Simulation summary

We ran r2SCAN meta-GGA on tetragonal CoNiBeSi (P42/mmc, no. 131) and found that its bulk modulus is 220 GPa.

When triclinic Cs4Te2Se3S (P1, no. 1) is calculated with G0W0@r2SCAN, the computed excess of the least direct gap over the band gap by G0W0, before the exciton is 0.00 eV.

We ran r2SCAN meta-GGA on CaSnO3 (R-3) and found that its computed band gap is 3.79 eV. In the lab, it shows a band gap of 4.4 eV (powder, optical absorption).

When orthorhombic GeCl2 (germanium dichloride) (Pnma, no. 62) is calculated with r2SCAN meta-GGA, the mean electron mass is 0.79 m_e.

When orthorhombic Ag2CdGeO4 (Pmn21, no. 31) is calculated with r2SCAN+rVV10, the density is 6.63 g/cm³, the energy above competing phases is 59 meV/atom and the cohesive energy is 3.95 eV/atom.

When monoclinic Cs3AgAuI5 (Cc, no. 9) is calculated with r2SCAN meta-GGA, the volume is 45.4 Å³/atom.

We ran r2SCAN+rVV10 on Be2(BO3)F (R32) and found that its bulk modulus is 133 GPa.

When triclinic CsBiRe2O9 (P-1, no. 2) is calculated with r2SCAN meta-GGA, the energy of formation is -1.79 eV/atom.

We ran r2SCAN meta-GGA on hexagonal ScBeC (P-6m2, no. 187) and found that its density is 3.58 g/cm³, its energy above competing phases is -44 meV/atom, its cohesive energy is 5.69 eV/atom and its states at Fermi level is 0.35 per eV per atom.

When tetragonal Li2IrH2 (I4/mmm, no. 139) is calculated with r2SCAN meta-GGA, the density is 7.70 g/cm³, the energy above competing phases is 110 meV/atom, the cohesive energy is 3.34 eV/atom and the states at Fermi level is 0.21 per eV per atom.

When orthorhombic GaAl4Sb5O20 (Cmmm, no. 65) is calculated with r2SCAN meta-GGA, the density is 5.94 g/cm³, the energy above competing phases is 9 meV/atom and the cohesive energy is 5.09 eV/atom.

When trigonal GeSiP2 (P3m1, no. 156) is calculated with r2SCAN+rVV10 with independent particles and HSE06's gap, at long wavelengths, the long-wave birefringence by independent particles is 0.197 and the long-wave refractive index by independent particles is 3.09.

We ran r2SCAN meta-GGA on rhombohedral Th2SnTe (R-3m, no. 166) and found that its energy of formation is -0.95 eV/atom.

When trigonal K3Li2Th3P4 (P-3m1, no. 164) is calculated with r2SCAN+rVV10, the highest vibration at Γ, without the longitudinal shift is 440 cm⁻¹, the lowest optical vibration is 16 cm⁻¹ and the frequency of K in step with its own copies is 66 cm⁻¹.

When rhombohedral PbZnTe2 (R3m, no. 160) is calculated with at 0 K, r2SCAN+rVV10, the largest clamped Pockels coefficient r is 7.81 pm/V, the largest clamped n³r is 278.9 pm/V and the clamped n³r over the permittivity along the field in the best direction is 16.52 pm/V.

When trigonal Na2SrHgSb2 (P3m1, no. 156) is calculated with r2SCAN+rVV10, the energy of formation is -0.65 eV/atom.

We ran DFT (PBE) on tetragonal LiYO2 and found that its density is 4.08 g/cm³, its energy above competing phases is 27 meV/atom and its cohesive energy is 5.92 eV/atom. Experiment gives LiYO2 (phase not stated) a density of 4.12 g/cm³.

We ran r2SCAN+rVV10 with independent particles and HSE06's gap, at 589 nm on monoclinic Y2O2(O2) (C2/m, no. 12) (gap: HSE06, wavelength: 589, thickness: 500) and found that its refractive index at 589 nm, if that lies below the direct gap is 1.94 and its birefringence at 589 nm, if that lies below the direct gap is 0.152.

When PdPt3S4 (P42/m) is calculated with r2SCAN meta-GGA, the energy of formation is -0.50 eV/atom.

We ran r2SCAN meta-GGA on tetragonal BeCN2 (I-4m2, no. 119) and found that its electronic permittivity by r2SCAN is 3.52.

When rock-salt CsF (Fm-3m) is calculated with r2SCAN meta-GGA, the net moment is 0.00 μB/atom.

When hexagonal ZrBr2 (zirconium dibromide) (P63/mmc, no. 194) is calculated with r2SCAN meta-GGA, the density-of-states mass of the electrons is 2.09 mₑ, the electron mass in the lightest direction is 0.65 mₑ, the electron mass in the heaviest direction is 0.65 mₑ, the electrons' distance to the next band at their edge is 0.60 eV, the density-of-states mass of the holes is 1.39 mₑ and the hole mass in the lightest direction is 0.48 mₑ.

We ran r2SCAN+rVV10 on orthorhombic RbKSe3 (Cmc21, no. 36) and found that its lowest optical vibration is 48 cm⁻¹, its highest vibration at Γ, with the longitudinal shift is 255 cm⁻¹ and its total width of the hyperbolic ranges is 67 cm⁻¹.

We ran r2SCAN+D4 on GeWO4 (Pmmn) and found that its exfoliation energy is 17.7 meV/Å².